Crystal  Space group  System  Functional  Volume [Å³/atom]  observed
Pd-Sn compound PdSn2  Fm-3m, #225  [001] axis strained uniaxially by +1.5%  MS0  22.2  unstrained PdSn2 (I41/acd): volume 21.37 Å³/atom (diffraction)
Y2Fe2CSi2  C2/m, #12  external pressure of 6 GPa  PBEsol  14.4  -
B2CO  I-42d  at 2.5 GPa  vdW-DF2  6.7  -
Cd2Sn2AsSb3  C2, #5  -  r²SCAN  33.2  -
TiCoAl  I4mm  -1% uniaxial strain along [001]  MACE-MPA-0 (machine-learned potential)  13.8  -
Ti3Sn  Pm-3m  -  r²SCAN  17.9  -
ZrSe5 (zirconium selenide)  Cmcm, #63  [001] axis strained uniaxially by -2.4%  optB86b-vdW  25.8  -
Mg3ZnS3Te  R3m  -  HISS  24.1  -
Cu2CdSiSeTe3  Cm, #8  [100] axis strained uniaxially by -2%  PET-MAD-S 1.6 (machine-learned potential)  26.4  -
SiGe  P-4m2  +2% uniaxial strain along [100]  Tersoff (force field)  21.5  -
MgHgTe2 (magnesium mercury telluride)  P3m1, #156  -  r²SCAN  34.7  -
FeCd2Ag  P4/mmm  +3% biaxial strain in the (001) plane  PBEsol  16.8  -